We ran HSE on chalcopyrite ZnSiP2 [I-42d] (+1.6% uniaxial strain along [100]) and found that its volume is 19.2 Å³ per atom.

We ran SevenNet-0 (machine-learned potential) on RbLiPtF$_6$ [P312, No. 149] and found that its volume is 17.1 Å³ per atom.

We ran optB88-vdW on KInRuH6 [P312] and found that its volume is 13.0 Å³ per atom.

When AlSnSeS [Ima2, No. 46] is calculated with MACE-MPA-0 (machine-learned potential), the volume is 25.2 Å³ per atom.

When TiHfAu [P4/nmm, No. 129] is calculated with GGA-PBEsol, the volume is 18.2 Å³ per atom.

We ran CHGNet 0.3.0 (machine-learned potential) on FeTaF6 [Fm-3m] (-2% uniaxial strain along [001]) and found that its volume is 17.0 Å³ per atom.

As measured, Si (Fd-3m) has a volume of 20.02 Å³/atom (diffraction). We ran GGA-PBEsol on hexagonal diamond Si [P6$_3$/mmc, No. 194] and found that its volume is 20.1 Å³ per atom.

When FeTe2 (Pnnm) is measured, the volume is 21.44 Å³/atom (diffraction). We ran DFT-LDA on marcasite FeTe$_2$ [Pnnm, No. 58] and found that its volume is 19.7 Å³ per atom.

We ran DFT-LDA on SrAuAg [P$\bar{6}$m2, No. 187] and found that its volume is 23.7 Å³ per atom.

We ran r2SCAN-L on Fr$_2$PdPtH$_4$ [Amm2, No. 38] and found that its volume is 23.0 Å³ per atom.

When Cu6TaVTe8 [P-4m2] is calculated with PET-OMat-S (machine-learned potential), the volume is 26.5 Å³ per atom.

When AgCuSn [P$\bar{6}$m2, No. 187] is calculated with GGA-PBEsol, the volume is 17.7 Å³ per atom.